[DFT (r2SCAN)] URu2B2C (I4/mmm): formation energy = -0.30 eV/atom
[DFT (r2SCAN)] monoclinic MgPbAgF5 (C2/c, no. 15): formation energy = -2.69 eV/atom
[r²SCAN+rVV10] Cs2MnGeCl6 (Amm2): formation energy = -1.80 eV/atom
[DFT-PBEsol] tetragonal Zn2Pt2Ca (I4/mmm, no. 139): formation energy = -0.64 eV/atom
[DFT (r2SCAN)] tetragonal SnCa4SeS4 (I4/m, no. 87): formation energy = -2.01 eV/atom
[DFT (r2SCAN)] monoclinic Cu4Dy4K2S9 (C2/m, no. 12): formation energy = -1.66 eV/atom
[DFT-PBEsol] Sc2Ti3CN4 (R-3m): formation energy = -1.80 eV/atom
[r²SCAN+rVV10] orthorhombic PdTl2Se2 (Pbam, no. 55): formation energy = -0.43 eV/atom
[DFT-PBEsol] YRh5 (P6/mmm): formation energy = -0.26 eV/atom
[DFT (r2SCAN)] YGaTeO6 (P312): formation energy = -2.25 eV/atom
[r²SCAN+rVV10] hexagonal MgNaAs (P63mc, no. 186): formation energy = -0.70 eV/atom
[rev-vdW-DF2] 2H-tungsten sulfoselenide: formation energy = -0.71 eV/atom
[r²SCAN+rVV10] hexagonal Zr3RhTe3 (P63/m, no. 176): formation energy = -0.80 eV/atom
[HSE06+D3] monoclinic Te2ICl (C2/m, no. 12): formation energy = -0.23 eV/atom
[DFT (r2SCAN)] rhombohedral NaGeCl3 (R3c, no. 161): formation energy = -1.36 eV/atom
[DFT (r2SCAN)] trigonal TlNbZrC (P-3m1, no. 164): formation energy = -0.56 eV/atom
[r²SCAN+rVV10] YNi4Be (P-6m2): formation energy = -0.33 eV/atom
[DFT (r2SCAN)] HgHfF6 (R-3): formation energy = -3.11 eV/atom
[r²SCAN+rVV10] tetragonal Ru2LaSi2 (I4/mmm, no. 139): formation energy = -0.94 eV/atom
[r²SCAN+rVV10] tetragonal Pb2BrClF2 (P4/nmm, no. 129): formation energy = -1.99 eV/atom
[DFT (r2SCAN)] monoclinic FeGeS (P21/c, no. 14): formation energy = -0.18 eV/atom
[DFT (r2SCAN)] D024 Ni3Ti: formation energy = -0.47 eV/atom; vs observed: formation enthalpy = -139.3 kJ/mol (hexagonal, 298 K)
[DFT (r2SCAN)] monoclinic NaTiO5P (C2/c, no. 15): formation energy = -2.81 eV/atom
[DFT-PBEsol] Sc5Ga3 (P63/mcm): formation energy = -0.55 eV/atom; vs observed: formation enthalpy = -475.2 kJ/mol (powder, 298 K, direct synthesis calorimetry)
[rev-vdW-DF2] monoclinic BiRbF4 (P21, no. 4): formation energy = -2.64 eV/atom
[r²SCAN+rVV10] tetragonal BiIn3Cs (P4/nmm, no. 129): formation energy = -0.19 eV/atom
[DFT (r2SCAN)] Au4TlPbSb2 (Pm): formation energy = -0.07 eV/atom
[DFT (r2SCAN)] orthorhombic Au2SO4 (gold(I) sulfate) (C222, no. 21): formation energy = -0.69 eV/atom
[r²SCAN+U] tetragonal FeCuLa2O6 (I4/m, no. 87): formation energy = -2.60 eV/atom
[DFT (r2SCAN)] orthorhombic TiO(SO4) (titanyl sulfate) (Pnma, no. 62): formation energy = -2.21 eV/atom; vs observed: TiO(SO4) (phase not stated): formation enthalpy = -1637 kJ/mol (298 K)
[DFT (r2SCAN)] CsWO3F (Pmn21): formation energy = -2.60 eV/atom
[r²SCAN+rVV10] Tl3NbSe4 (I-43m): formation energy = -0.68 eV/atom